DFT results

Crystal & Symmetry & Theory & Remark & Result & lab value \\
\hline
La3Ni2As2N3 & I4/mmm & r2SCAN & - & bulk modulus B$_0$ 137 GPa & - \\
AgMg$_7$Pd$_2$ & P3m1, no. 156 & r2SCAN & - & resistivity × MFP, worst axis 14.1 ×10⁻¹⁶ Ω m² & - \\
Br$_4$GaV & C2/m, no. 12 & HSE06 & - & maximum absolute local magnetic moment on V (atomic-sphere integration) 2.54 μB; maximum absolute local magnetic moment on Ga (atomic-sphere integration) 0.28 μB & - \\
TiCoPdSn & F-43m & r2SCAN & - & C$_{abs}$/V of a small sphere in water (400–700 nm) 11 μm²/μm³; C$_{abs}$/V of a small sphere in water (700–1350 nm) 5.7 μm²/μm³ & - \\
low-temperature phase manganese bismuthide & - & r2SCAN & - & Mn magnetic moment 4.13 μB; Bi magnetic moment -0.17 μB & ordered moment = 4.18 μB (for Mn, 10 K, neutron powder diffraction) \\
PdSSb & Pca2$_1$, no. 29 & r2SCAN & - & total DOS at the Fermi energy calculated with SOC 0.51 per eV per atom & - \\
Pt6Cu5Sn & Cmmm & r2SCAN & - & ε$_2$^inter(3 eV) 14; ε$_2$^inter(5 eV) 5.8 & - \\
olivine-type Mg$_2$Se$_4$Si & - & r²SCAN shifted to the HSE06 gap & - & n (E ∥ a, λ = 589 nm) 2.45; refractive index at 589 nm for light polarized along b 2.44; index of refraction along c at a wavelength of 589 nm 2.55 & - \\
CrPd4PtP & P4/mmm & r2SCAN & - & ε$_2$^inter(3 eV) 15; ε$_2$^inter(5 eV) 6.9 & - \\
IrRuSnZr & I$\bar{4}$m2, no. 119 & r2SCAN & metallic, and in good metals electrons carry most of the heat & Pugh's ductility index (B/G) 2.18; longitudinal elastic wave velocity (v$_l$) 5.25 km s⁻¹; S-wave velocity V$_S$ 2.80 km s⁻¹; average sound speed v$_{avg}$ 3.13 km s⁻¹; θ$_{Debye}$ 363 K; κ$_{min}$ 0.92 W m⁻¹ K⁻¹ & - \\
C$_{10}$H$_6$O$_2$N$_2$F$_6$ & P$\bar{1}$, no. 2 & r²SCAN+rVV10 & - & electron DOS effective mass 3.9 m0; effective density of states for electrons at T = 300 K 1.9e+20 per cm³; energy separation to the next conduction band 0.67 eV; hole effective mass 6.0 m0; hole density-of-states effective mass 6.0 m0; hole effective density of states (Nv) at 300 K 3.6e+20 per cm³ & - \\
Cl$_8$CrRb$_5$ & Cmmm, no. 65 & r²SCAN+U+rVV10 shifted to the HSE06 gap & - & threshold energy for direct absorption of 1 per micrometer 4.64 eV; calculated absorption threshold measured from the band-gap energy 0.37 eV; threshold energy for direct absorption of 10 per micrometer 4.83 eV; absorption coefficient at 589 nm from direct transitions 0.00 per μm; ideal solar cell efficiency for a 0.5 μm thick absorber with direct absorption only 0.0 % & - \\
BeSe$_2$Zn & Pmn2$_1$, no. 31 & r2SCAN & - & Pugh's ductility index (B/G) 1.80; longitudinal elastic wave velocity (v$_l$) 5.05 km s⁻¹; S-wave velocity V$_S$ 2.86 km s⁻¹; average sound speed v$_{avg}$ 3.18 km s⁻¹; θ$_{Debye}$ 349 K; κ$_{min}$ 0.82 W m⁻¹ K⁻¹ & - \\
Ca$_4$Ga$_2$Sn$_5$ & P2/m, no. 10 & r2SCAN & - & resistivity × MFP, worst axis 35.5 ×10⁻¹⁶ Ω m² & - \\
Cr2NiRh2 & C2/m & r2SCAN & - & hyperbolic spectral bandwidth Δ(ħω) 0.00 eV; average imaginary part of the interband relative permittivity (800–2500 nm) 77 & - \\
Co$_4$Sc$_5$Si$_{10}$ & P4/mbm, no. 127 & r2SCAN & - & average imaginary part of the interband relative permittivity (800–2500 nm) 28 & - \\
NaSr3SbO6 & R-3c & r2SCAN & - & Pugh's ductility index (B/G) 1.72; longitudinal elastic wave velocity (v$_l$) 5.79 km s⁻¹; S-wave velocity V$_S$ 3.31 km s⁻¹; average sound speed v$_{avg}$ 3.68 km s⁻¹; θ$_{Debye}$ 449 K; κ$_{min}$ 1.2 W m⁻¹ K⁻¹ & - \\
Cl$_3$HoNSm & C2/m, no. 12 & r²SCAN+rVV10 shifted to the HSE06 gap & 4f levels left out & threshold energy for direct absorption of 1 per micrometer 3.94 eV; calculated absorption threshold measured from the band-gap energy 0.88 eV; threshold energy for direct absorption of 10 per micrometer 4.63 eV; absorption coefficient at 589 nm from direct transitions 0.00 per μm; ideal solar cell efficiency for a 0.5 μm thick absorber with direct absorption only 0.1 % & - \\
manganese dibromide (MnBr$_2$) & R$\bar{3}$m, no. 166 & HSE06 & - & maximum absolute local magnetic moment on Mn (atomic-sphere integration) 4.57 μB & MnBr2 (CdI2 type, P-3m1): ordered moment = 5 μB (for Mn) \\
AgMg2GaTe4 & I-42m & r²SCAN+rVV10 & - & tellurium 5s band centre (filled states only, valence band top at zero) -10.70 eV; Te 5p electron count per atom (filled states) 4.9; tellurium 5p band centre (filled states only, valence band top at zero) -2.09 eV & - \\
Ni$_2$RhSc$_3$Sn$_3$ & P$\bar{6}$2m, no. 189 & r2SCAN & - & unscreened intraband plasma energy 2.99 eV; smallest eigenvalue of the unscreened plasma frequency tensor 1.22 eV; first (lowest) plasmon energy 15.28 eV; absorptance averaged over the solar spectrum in the opaque limit 48 %; T$_{vis}$ of a 10 nm film 19 %; hyperbolic spectral bandwidth Δ(ħω) 0.45 eV & - \\
Y2IrZn16 & R3m & r2SCAN & - & average QTAIM charge of Y 1.66 e; average QTAIM charge of Ir -1.23 e; average QTAIM charge of Zn -0.13 e & - \\
CdCsS$_3$Sb & P2$_1$/m, no. 11 & r²SCAN+rVV10 & - & electric field gradient V$_{zz}$ at Cs -6.41 ×10²¹ V/m²; EFG asymmetry parameter η at the Cs site 0.45; absolute value of eQV_zz/h at the cesium nucleus 0.532 MHz; highest zero-field quadrupole resonance frequency of the Cs nuclei 0.112 MHz; electric field gradient V$_{zz}$ at Cd 4.58 ×10²¹ V/m²; EFG asymmetry parameter η at the Cd site 0.17 & - \\
Ca$_2$CrO$_6$Sc & P2$_1$/c, no. 14 & r²SCAN+U & - & mean Bader basin volume V$_{Bader}$ of Ca 11.4 Å^3; mean Bader basin volume V$_{Bader}$ of Sc 8.1 Å^3; mean Bader basin volume V$_{Bader}$ of Cr 6.2 Å^3; mean Bader basin volume V$_{Bader}$ of O 12.7 Å^3 & - \\
Cl$_{18}$HfNb$_6$ & R$\bar{3}$, no. 148 & r²SCAN+rVV10 & - & electron DOS effective mass 14 m0; effective density of states for electrons at T = 300 K 1.3e+21 per cm³; energy separation to the next conduction band 0.00 eV; hole effective mass 9.6 m0; hole density-of-states effective mass 5.4 m0; hole effective density of states (Nv) at 300 K 3.2e+20 per cm³ & - \\
NiPaRbS$_3$ & Cmcm, no. 63 & r2SCAN & - & mean atomic volume 24.0 Å3/atom & - \\
Gd(SeO4)Cl & C2/m & HSE06 & - & calculated band gap 4.62 eV & - \\
B$_2$Co$_5$Hf & Immm, no. 71 & r2SCAN & - & Hf 5d electron count per atom (filled states) 3.0; occupied Hf 5d band center relative to the Fermi level -3.18 eV; Co 3d electron count per atom (filled states) 7.8; occupied Co 3d band center relative to the Fermi level -2.77 eV; B 2p electron count per atom (filled states) 2.8; occupied B 2p band center relative to the Fermi level -4.46 eV & - \\
Au$_4$In$_3$Sb$_3$ & P3m1, no. 156 & r2SCAN & - & colour parameter L* 87; color coordinate a* 1; color parameter b* 1; CIELAB chroma C* 2 & - \\
LaCeAg2O2Te2 & P4mm & r2SCAN & - & hole effective mass in the ab plane 49 m0 & - \\
Ge$_6$Ni$_4$Sc$_5$ & Immm, no. 71 & r2SCAN & - & resistivity × MFP, worst axis 60.5 ×10⁻¹⁶ Ω m² & - \\
L12 Ni3Pt & Pm-3m & r2SCAN & - & unscreened intraband plasma energy 7.00 eV; −ε′/ε″ (633 nm) 0.59; absorptance averaged over the solar spectrum in the opaque limit 27 %; T$_{vis}$ of a 10 nm film 18 %; average imaginary part of the interband relative permittivity (800–2500 nm) 33 & - \\